At the DFT (PBEsol) level, As1 Br1 Ca1 Ti1 (Pmm2, orthorhombic) (on the lattice of CaTiAsI) (remark: doubtful) shows a density of states within about 0.2 eV of the Fermi energy of 0.378 states/eV per atom and a DOS spin polarization near E_F of 96.50 %.
According to MEAM (force field), fluorite-type PtAl2 (Fm-3m, cubic) (+1% biaxial strain in the (001) plane) has an atomic volume of 17.5 A^3/atom. As measured, unstrained PtAl2 (Fm-3m) has a volume of 17.20 Å³/atom (diffraction).
At the PBE+U level, Cr4 Ni3 O12 Y1 (Im-3, cubic) shows a net spin moment of 0.75 μB/atom.
According to DFT-LDA, L12 ZrIr3 (remark: without LO-TO splitting) has a highest Γ-point phonon frequency of 221 cm⁻¹.
At the PBE+D3(BJ) level, As1 Cl1 Si1 (Ima2, orthorhombic) (at 1.5 GPa) shows an atomic volume of 24.1 A^3/atom.
According to DFT (PBE), Pb1 Se5 Sn4 (I4/mmm, tetragonal) (-1.2% biaxial strain in the (001) plane) has an energy difference ΔE with respect to the unstrained lattice of 3.363 meV/atom and an average in-plane stress (tensile positive) of -1.680 GPa.
At the PET-OMAD-S (machine-learned potential) level, hcp Mg shows an atomic volume of 22.4 A^3/atom. When it is measured, the volume is 23.79 Å³/atom (diffraction).
According to DFT (PBE), PdNiAg2 (Pmmm) (spins alternating (001) planes) has a mass density of 10.24 g cm⁻³ and a mean NN distance of 2.744 Å.
According to DFT (PBEsol), F1 Fe2 P1 (R-3m, rhombohedral) (remark: doubtful: the cell's symmetry or starting geometry may have kept it from a lower structure) has a ΔE_f of -0.47 eV atom⁻¹.
According to r2SCAN meta-GGA, Al2 O7 Si2 (Fd-3m, cubic) (at 6 GPa) has an effective mass of electrons of 0.39 mₑ.
According to TPSS, Se2 Ti1 (P-3m1, trigonal) (on the lattice of SnSe2) (remark: doubtful) has a density of states within about 0.2 eV of the Fermi energy of 0.246 states/eV per atom.
According to TPSS, Mn2 S1 Se1 (C222, orthorhombic) has an effective mass of electrons of 1.09 mₑ.
At the RPBE level, HfTi2N3 (C2/m) (Immm order) shows a density of states within about 0.4 eV of the Fermi energy of 0.429 states/eV per atom.
At the DFT (PBE) level, Ge1 O4 Zr1 (I-4m2, tetragonal) (remark: doubtful: it includes the strain energy of another functional's geometry) shows a ΔE_f of -2.42 eV atom⁻¹.
At the PET-MAD-S 1.6+D3(BJ) (machine-learned potential) level, Br2 Cl3 F3 (Cm, monoclinic) shows an atomic volume of 20.9 A^3/atom.
At the DFT (PBE) level, C1 Ti2 (Fd-3m, cubic) (-1% biaxial strain in the (001) plane) shows a density of states within about 0.4 eV of the Fermi energy of 0.548 states/eV per atom, an energy difference ΔE with respect to the unstrained lattice of 1.715 meV/atom and an average in-plane stress (tensile positive) of -2.001 GPa.
At the PBE+U level, B2 Na1 O6 V1 (Pmn2_1, orthorhombic) shows a maximum local spin moment of 0.000 Bohr magnetons.
At the PET-OMAD-S (machine-learned potential) level, BePbAs2 (R3m) (-2.4% uniaxial strain along [11-20]) shows an energy difference ΔE with respect to the unstrained lattice of 3.430 meV/atom and a longitudinal stress in uniaxial tension (+) or compression (−) of -1.978 GPa.
According to DFT (PBE), GeSi5C2 (Pmm2) (+1% biaxial strain in the (001) plane) has a first-shell Si bond distance (max.) of 2.322 Å and an ε_⊥ (normal to the (001) plane) of -0.834 %.
At the PET-MAD-S 1.6 (machine-learned potential) level, β-NaS (+3% biaxial strain in the (11-20) plane) shows an atomic volume of 22.8 A^3/atom. In experiments on unstrained NaS (R-3m), the volume is 26.23 Å³/atom (diffraction).
At the DFT (PBE) level, Mn2FePtZn4 (Pmmm) (+1% uniaxial strain along [100]) shows a density of states within about 0.2 eV of the Fermi energy of 0.570 states/eV per atom, a DOS spin polarization near E_F of -50.79 % and a maximum local spin moment of 3.548 Bohr magnetons.
According to DFT-LDA, Cd1 Cl4 Pb1 (P4/mmm, tetragonal) has a computed minimum direct band gap of 2.284 eV.
At the PET-OMat-S (machine-learned potential) level, La1 Ru3 Sn2 (P6/mmm, hexagonal) shows a bulk modulus B_0 of 133 GPa.
At the DFT (PBEsol) level, Mo2 N3 Ta1 (P-3m1, trigonal) (+1.5% biaxial strain in the (10-10) plane) shows a c of 17.35 Å, a mass density of 11.21 g cm⁻³, a mean NN distance of 2.184 Å, a d_min(Ta–first shell) of 2.204 Å, a first-shell Ta bond distance (max.) of 2.215 Å and an ε_⊥ (normal to the (10-10) plane) of -1.153 %.
According to HSE06@PBE, beta-K2SO4-type Ba2SiO4 has a computed minimum direct band gap of 6.649 eV.
According to rev-vdW-DF2, RuO4 (C2/c) (-1.6% uniaxial strain along [001]) has an energy difference ΔE with respect to the unstrained lattice of 0.444 meV/atom and a longitudinal stress in uniaxial tension (+) or compression (−) of -0.347 GPa.
According to r2SCAN meta-GGA, Ge8 Se3 Te5 (Cm, monoclinic) has an effective mass of electrons of 0.32 mₑ.
At the DFT (PBEsol) level, MgZnO2 (Ima2) shows an atomic volume of 11.8 A^3/atom.
At the PBE+D3(BJ) level, Mo1 S1 Se1 (P-6m2, hexagonal) (+1.5% biaxial strain in the (0001) plane) shows an ε_⊥ (normal to the (0001) plane) of -0.543 %.
According to DFT (PBE), CuCd2GaS4 (I-42m) (-1.2% biaxial strain in the (100) plane) (remark: without LO-TO splitting) has a highest Γ-point phonon frequency of 311 cm⁻¹.
At the DFT (PBE) level, C1 Co2 Mn6 N1 (P4/mmm, tetragonal) shows an atomic volume of 11.2 A^3/atom.
According to DFT-LDA, Bi (C2/m) (remark: doubtful: it includes the strain energy of another functional's geometry) has a structural energy difference relative to the Pm-3m form of -5.38 meV/atom.